First-principles data

BiCdS2Br in #12 by r2SCAN+rVV10 → enthalpy of formation -0.73 eV atom⁻¹
Sc4Se3S in #221, spin-unpolarized by r2SCAN+rVV10 → volumetric mass density 4.78 g/cc, cohesive energy 5.40 eV atom⁻¹, electronic DOS g(EF) 0.571 per eV per atom
Ba3Rh7B2 in #166 by r2SCAN meta-GGA → theoretical band gap 0.00 eV
polar orthorhombic hafnium dioxide in #29 by a fit to the RPA's screening (on r2SCAN's bands) → range-separation parameter 1.52 Å⁻¹
CuHg2GaS4 in I-4, neutral S vacancy by HSE06 hybrid DFT → vacancy-induced change in total magnetic moment 0.00 μ_B
Sr12Lu23SbO48 in #8 by HSE06 hybrid DFT → theoretical band gap 3.25 eV
NiPdSi2 in #11, single bismuth impurity atom by r2SCAN meta-GGA → bismuth heat of solution 1.86 eV, Bi dissolution enthalpy under solute-saturated conditions 1.86 eV, Bi impurity relaxation volume Ω_rel 14.7 Å^3
Hf3Ge2 in P4/mbm, (100) surface by r2SCAN meta-GGA → E_vac − EF 3.74 eV
palmierite-type strontium orthovanadate by r2SCAN+rVV10 → magnetic moment per atom 0.00 μB/atom
MgZnSn in #186 by r2SCAN meta-GGA → enthalpy of formation -0.08 eV atom⁻¹
DyCr6Ge6 in #38 by a learned potential, on slabs that it relaxed and DFT didn't → Wulff-averaged surface energy from slabs optimized by a machine learning interatomic potential without DFT relaxation 1.87 J m-2, percentage area of the dominant form in the equilibrium habit, from slabs optimised with a machine-learned interatomic potential and not DFT 28 %, flatness of the Wulff polyhedron based on surface slabs relaxed only with a machine-learned force field 1.026, elongation of the equilibrium crystal shape from slabs relaxed with a machine-learned potential rather than DFT 1.03, Wulff shape sphericity (MLIP-relaxed slabs, no DFT relaxation) 0.96
PtSi2 in #225, (111) surface plane by r2SCAN meta-GGA → specific surface energy 0.85 J m-2
Y7SbS5 in #63 by DFT (PBEsol) → cell volume per atom 22.1 Å^3/atom
1T-titanium diselenide by r2SCAN+rVV10 → exfoliation energy normalised by in-plane area 21.8 meV/Å^2
Zn2AsN3 in #36, (100) surface plane by HSE06, as a correction to r2SCAN+rVV10 → ionization energy (HSE06) 6.32 eV, EA (HSE06, most stable surface) 3.29 eV
Pb2TiO4 in #31, spin-unpolarized by r2SCANh → theoretical direct band gap 4.02 eV, volumetric mass density 7.01 g/cc
LuAP perovskite, (100) surface plane by r2SCAN meta-GGA → specific surface energy 1.75 J m-2
CsLi7(P2O7)2 in #2 by r2SCAN meta-GGA → enthalpy of formation -2.54 eV atom⁻¹
orthorhombic calcium tin oxide by r2SCAN meta-GGA (remark: no self-trapped carrier was found) → self-trapping energy of the electron polaron 0.00 eV
TiVC2 in #166 by DFT (PBEsol) → magnetic moment per atom 0.00 μB/atom
Ca2IrSn2 in C2/m by r2SCAN meta-GGA → cell volume per atom 25.4 Å^3/atom
CaAsS3 in C2/m by HSE06 hybrid DFT → theoretical band gap 3.05 eV
Cd4ZnTe5 in I-4 by DD-RSH-CAM with spin-orbit coupling → theoretical band gap 1.79 eV [measured: Cd4ZnTe5 (alloy, F-43m): band gap 1.57 eV (300 K, optical transmission cut-on)]
Y24Al7RuO48 in Cm by HSE06 hybrid DFT → theoretical band gap 2.52 eV